cubic MgYCo$_4$ (F$\bar{4}$3m) was studied in r2SCAN+rVV10, where its density of states within about 0.2 eV of the Fermi level equals 1.042 states/eV per atom, its spin polarisation near the Fermi level equals -63.15 % and its largest spin moment on one atom equals 1.691 μB. Experiment gives MgYCo4 (F-43m) an ordered moment of 1 μB (for Co, spontaneous magnetization per Co atom). Within r2SCAN+rVV10, rhombohedral TaZrCrMo$_3$ (R3m) (fixed HfZrCrMo$_3$ cell) (remark: doubtful: the average over energy may be far from the value at the Fermi level itself, and can even change the other way) is found to have a density of states within about 0.2 eV of the Fermi level of 0.583 states/eV per atom. tetragonal V$_4$NbC$_4$ (I4/m) was studied in WC, where its density of states within about 0.2 eV of the Fermi level equals 0.686 states/eV per atom. orthorhombic Ru$_2$RhNiAl$_4$ (Pmm2) (-3% [100] uniaxial strain) was studied in vdW-DF2 (remark: doubtful: the average over energy may be far from the value at the Fermi level itself, and can even change the other way), where its density of states within about 0.2 eV of the Fermi level equals 0.255 states/eV per atom. Mo (Im-3m) (-0.8% biaxial strain in the (111) plane) was studied in revTPSS, where its density of states within about 0.2 eV of the Fermi level equals 0.598 states/eV per atom, its mean Fermi velocity equals 8.139 10⁵ m/s, its Drude plasma energy (mean over directions) equals 8.746 eV, its Drude plasma energy (in the basal plane) equals 8.749 eV, its Drude plasma energy (along c) equals 8.739 eV and its resistivity times mean free path, ρλ (mean over directions) equals 5.981 10⁻¹⁶ Ω m². Measurements on Mo (Im-3m) find a product of resistivity and mean free path of 6.2 10⁻¹⁶ Ω m² (film, 295 K, by Fuchs' model, Fuchs-Sondheimer fit of resistivity against thickness). Measurements on unstrained Mo (Im-3m) find a plasma energy of 7.46 eV (by Drude fit to optical constants) and a plasma energy of 7.46 eV (Drude fit by eye to infrared optical constants). Within DFT-PBEsol, monoclinic Cu$_4$SnSb (C2/m) (fixed Au$_4$SnSb cell) (remark: doubtful: a control may not isolate what it is meant to, or may not be quite as described) is found to have a density of states within about 0.2 eV of the Fermi level of 0.436 states/eV per atom, a Drude plasma energy (mean over directions) of 5.677 eV and a resistivity times mean free path, ρλ (mean over directions) of 12.16 10⁻¹⁶ Ω m². cubic TiPdZnAl (F$\bar{4}$3m) was studied in DFT (r2SCAN), where its density of states within about 0.2 eV of the Fermi level equals 0.462 states/eV per atom, its mean Fermi velocity equals 4.325 10⁵ m/s, its Drude plasma energy (mean over directions) equals 4.405 eV and its resistivity times mean free path, ρλ (mean over directions) equals 12.84 10⁻¹⁶ Ω m². Within r2SCAN-L, tetragonal TaNi$_2$Cu (I4/mmm) (fixed HfNi$_2$Cu cell) is found to have a density of states within about 0.2 eV of the Fermi level of 0.901 states/eV per atom, a mean Fermi velocity of 1.625 10⁵ m/s and a largest spin moment on one atom of 0.003 μB. Within HISS, orthorhombic RuPdInGa (Pmmm) is found to have a density of states within about 0.2 eV of the Fermi level of 0.258 states/eV per atom and a mean Fermi velocity of 6.675 10⁵ m/s. Al4Pt2GaGe (P-6m2) was studied in hybrid DFT (HSE06), where its density of states within about 0.2 eV of the Fermi level equals 0.248 states/eV per atom. orthorhombic Li$_2$Ga (Cmcm) (ε = +2% along [010], all other strain components zero) was studied in r2SCAN+SOC, where its density of states within about 0.2 eV of the Fermi level equals 0.218 states/eV per atom, its energy relative to the unstrained cell equals 1.112 meV/atom and its uniaxial stress, positive in tension equals 1.095 GPa. Within WC+SOC, cubic TaCo (Pm$\bar{3}$m) (fixed VCo cell) is found to have a density of states within about 0.2 eV of the Fermi level of 1.315 states/eV per atom, a mean Fermi velocity of 4.060 10⁵ m/s and a largest spin moment on one atom of 0.000 μB.